Computed values

Na2TbWO4(PO4) (space group Ibca, no. 73); r2SCAN shifted to the HSE06 gap (remark: 4f levels left out); lowest photon energy with direct absorption coefficient α_dir ≥ 1 μm⁻¹ 6.51 eV; computed energy difference ΔE (absorption onset minus band gap) 0.06 eV; lowest photon energy with direct absorption coefficient α_dir ≥ 10 μm⁻¹ 6.75 eV; direct-transition absorption coefficient α(589 nm) 0.00 per μm; ideal solar cell efficiency for a 0.5 μm thick absorber with direct absorption only 0.0 %
Mn5Si3 (space group I4mm); DFT-r2SCAN; largest sphere-integrated spin magnetic moment 2.94 Bohr magnetons; vs experiment: Mn5Si3 (P63/mcm): ordered moment 2.3 μB (for Mn, the largest of the sites' moments)
C4H5CdN3O6 (space group P2_1/c, no. 14); r2SCAN+rVV10; average volume of cadmium atoms by Bader partitioning 14.9 Å3; average volume of carbon atoms by Bader partitioning 5.7 Å3; average volume of oxygen atoms by Bader partitioning 17.3 Å3; average volume of nitrogen atoms by Bader partitioning 13.1 Å3; average volume of hydrogen atoms by Bader partitioning 1.8 Å3
C12H22Se2Si2 (space group P-1, no. 2); r2SCAN+rVV10; computed direct gap Eg^dir 3.79 eV
Mn3Ni (space group Fm-3m); DFT-r2SCAN; bare Drude plasma energy 5.14 eV; energy of the lowest plasmon mode 14.50 eV; fraction of incident sunlight absorbed by an opaque specimen 44 %; visible light transmission (VLT) through a 10 nm film 27 %; mean imaginary dielectric constant ε₂ due to interband transitions at wavelengths of 800 to 2500 nm 25
Cs2BeTe2 (space group Ibam, no. 72); r2SCAN+rVV10; ΔHf -1.0 eV atom⁻¹
Y4SnBiSe2 (space group P2/m, no. 10); r2SCAN+rVV10; G 41.7 GPa; tensile modulus 104 GPa; Poisson ratio (ν) 0.24; crystallographic density Dx 6.42 g/cm^3; bulk modulus 67.5 GPa; universal anisotropic index 0.95
VNiPt (space group Pmmn, no. 59); DFT-r2SCAN; ΔHf -0.4 eV atom⁻¹